Computed values

With HSE06, we obtain for CsNi2F6 (No. 227) a highest Ni on-site moment magnitude within atom-centered spheres of 1.44 Bohr magnetons.
With HSE06, we obtain for MgNiSnO4 (No. 74) a highest Ni on-site moment magnitude within atom-centered spheres of 1.72 Bohr magnetons.
With HSE06, we obtain for Ba2CoReO6 (Fm-3m) a highest Co on-site moment magnitude within atom-centered spheres of 2.65 Bohr magnetons and a highest Re on-site moment magnitude within atom-centered spheres of 0.43 Bohr magnetons.
With HSE06, we obtain for KGdNiO3 (No. 63) a highest Gd on-site moment magnitude within atom-centered spheres of 6.86 Bohr magnetons and a highest Ni on-site moment magnitude within atom-centered spheres of 1.59 Bohr magnetons.
With HSE06, we obtain for KCo2ScCl8 (C2/m) a highest Co on-site moment magnitude within atom-centered spheres of 2.58 Bohr magnetons.
Calculations on NiV2O6 (No. 38) with HSE06 yield a highest Ni on-site moment magnitude within atom-centered spheres of 1.69 Bohr magnetons.
Calculations on Rb2AlTe3O12 (No. 166) with HSE06 yield a highest O on-site moment magnitude within atom-centered spheres of 0.15 Bohr magnetons.
With HSE06, we obtain for MnH2Br4 (No. 2) a highest Mn on-site moment magnitude within atom-centered spheres of 4.54 Bohr magnetons.
Calculations on RbCrV2O7 (P2/c) with HSE06 yield a highest Cr on-site moment magnitude within atom-centered spheres of 2.41 Bohr magnetons.
Calculations on Ca2CuAlO5 (No. 46) with HSE06 yield a highest Cu on-site moment magnitude within atom-centered spheres of 1.00 Bohr magnetons and a highest O on-site moment magnitude within atom-centered spheres of 0.11 Bohr magnetons.
With HSE06, we obtain for orthorhombic DyNiO3 (remark: 4f moments left out) a highest Ni on-site moment magnitude within atom-centered spheres of 1.10 Bohr magnetons.
With HSE06, we obtain for LiTl3Cr2Cl9 (P-3m1) a highest Cr on-site moment magnitude within atom-centered spheres of 3.13 Bohr magnetons.
Calculations on Mn5In3O12 (No. 1) with HSE06 yield a highest Mn on-site moment magnitude within atom-centered spheres of 4.18 Bohr magnetons.
Calculations on cebaite Ba3Ce2(CO3)5F2 with HSE06 yield a highest Ce on-site moment magnitude within atom-centered spheres of 0.95 Bohr magnetons.
Calculations on NaWCl6 (No. 15) with HSE06 yield a highest W on-site moment magnitude within atom-centered spheres of 0.59 Bohr magnetons.
With HSE06, we obtain for Mg2CrTaO6 (No. 11) a highest Cr on-site moment magnitude within atom-centered spheres of 2.46 Bohr magnetons.
With HSE06, we obtain for Sr2NiReO6 (No. 87) a highest Ni on-site moment magnitude within atom-centered spheres of 1.74 Bohr magnetons and a highest Re on-site moment magnitude within atom-centered spheres of 0.46 Bohr magnetons.
With HSE06, we obtain for Li4(O2)3 (No. 9) a highest O on-site moment magnitude within atom-centered spheres of 0.32 Bohr magnetons.
With HSE06, we obtain for ordered Sr1.5Ca0.5MnO4 (No. 99) a highest Mn on-site moment magnitude within atom-centered spheres of 2.57 Bohr magnetons.
With HSE06, we obtain for Ni3Fe2Sb(PO4)6 (No. 146) a highest Fe on-site moment magnitude within atom-centered spheres of 4.15 Bohr magnetons and a highest Ni on-site moment magnitude within atom-centered spheres of 1.71 Bohr magnetons.
With HSE06, we obtain for TlMg4Mn6O15 (R32) a highest Mn on-site moment magnitude within atom-centered spheres of 3.29 Bohr magnetons.
With HSE06, we obtain for La4Pt6O19 (No. 197) a highest Pt on-site moment magnitude within atom-centered spheres of 0.14 Bohr magnetons.
Calculations on K4CrO4 (No. 2) with HSE06 yield a highest Cr on-site moment magnitude within atom-centered spheres of 1.54 Bohr magnetons.
With HSE06, we obtain for Sr2CrSbO6 (No. 12) a highest Cr on-site moment magnitude within atom-centered spheres of 2.46 Bohr magnetons. In the lab, Sr2CrSbO6 (P-1) shows an ordered moment of 2.368 μB (for Cr, 2 K, neutron powder diffraction).